Simulation summary

Formula; Space group; System; Theory; Remark; Result; measured
anatase HfO2; -; -; DFT (r2SCAN); without LO-TO splitting; highest optical phonon frequency at Γ 655 1/cm; HfO2 (P21/c): highest zone-centre phonon = 773 cm⁻¹ (Raman scattering)
Pt-Au compound PtAu3; C2/m, No. 12; -1.2% biaxial strain in the (001) plane; EAM (force field); -; "strain energy 1.934 meV atom⁻¹; avg. in-plane stress (+ = tension) -1.631 GPa"; -
cesium potassium lithium phosphide (Cs3KLi2P2); Pm, No. 6; +3.38% shear strain between [001] and [010]; DD-RSH-CAM; -; calculated VBM–CBM gap 2.00 eV; -
AlAs2B3P2; P3m1, No. 156; +2% biaxial strain in the (0001) plane, other dimensions held; PET-OMat-S (machine-learned potential); -; "strain energy 8.412 meV atom⁻¹; avg. in-plane stress (+ = tension) 4.417 GPa"; -